Computed values

Q: What does r2SCAN+D3(BJ) give for Hf2NbSe2Te4 in P3m1, #156 (uniaxially strained by +1.5% along [11-20], zero transverse strain)?
A: The average nearest-neighbor distance is 2.780 Å, the minimum first-shell distance around Se is 2.676 Å and the longest Se–neighbour distance in the first coordination sphere is 2.689 Å.

Task: estimate the HSE06 result for Cs2Hg3Sn2S8 in P-1, #2 (remark: without LO-TO splitting).
Answer: ω_max(Γ) 365 1/cm

Q: What does PBEsol give for β-Ga2O3 in C2/m, #12 (under biaxial strain of +2.4% in the (100) plane, other dimensions fixed)?
A: The static dielectric constant is 12.9.
As measured, unstrained Ga2O3 (C2/m) has a static permittivity of 10 (approximate).

Task: estimate the SCAN result for Cs2TiF6 in Fm-3m.
Answer: median optical transition energy 12.96 eV

Q: What does r2SCAN give for TiTaCu2 in Pmmm (on the lattice of TiTaAl2)?
A: The density of states within about 0.2 eV of the Fermi energy is 1.056 states/eV per atom and the ⟨vF⟩ is 3.801 10⁵ m/s.

Task: estimate the PBEsol result for Rb4RuO4 in C2/m, #12 (under +3.38% shear between [100] and [010]).
Answer: net magnetization 0.22 Bohr magnetons per atom

Task: estimate the r2SCAN+rVV10 result for GeSbTe3 in R3m, #160.
Answer: min. optical phonon freq. at Γ (imag. as negative) 40.53 1/cm

Task: estimate the r2SCAN result for InGa2Al3N6 in P3m1, #156 (remark: doubtful).
Answer: c-axis phonon thermal conductivity κph at room temperature 45.30 W/(m·K)

Q: What does r2SCAN give for MgAg2Zn in P4/mmm, #123?
A: The phonon-induced electrical resistivity parallel to the basal plane at room temperature is 5.216 μΩ·cm, the phonon contribution to the c-axis resistivity at room temperature is 5.472 μΩ·cm, the dimensionless electron–phonon coupling λel-ph is 0.334 and the mean free path of electrons at room temperature is 17.99 nm.

Q: What does r2SCAN give for YTiNO2 in I2_12_12_1, #24?
A: The CBM effective mass is 0.82 m_e.

Task: estimate the r2SCAN+SOC result for Y2Au3Zn in R-3m.
Answer: density of states within about 0.2 eV of the Fermi energy 0.622 states/eV per atom

Task: estimate the evGW@r2SCAN result for ZrPdSn in F-43m (+1% biaxial strain in the (111) plane).
Answer: computed minimum direct band gap 1.665 eV

Q: What does HSE06 give for Au2CdSiTe4 in I-42m?
A: The computed band-gap energy is 0.34 eV.

Q: What does vdW-DF2 give for CdSnSe2 in P4/mmm, #123 (constrained to the CdPbSe2 lattice) (remark: without LO-TO splitting)?
A: The ω_max(Γ) is 92 1/cm.

Q: What does HSE06 give for ferruccite (NaBF4) (P = 4.5 GPa)?
A: The V/N is 10.8 Å³/atom.
Experimentally, NaBF4 (Cmcm) at ambient pressure has a volume of 12.11 Å³/atom (diffraction).

Task: estimate the HSE06 result for Sn2TaSb3O12 in P1, #1.
Answer: CBM effective mass 0.50 m_e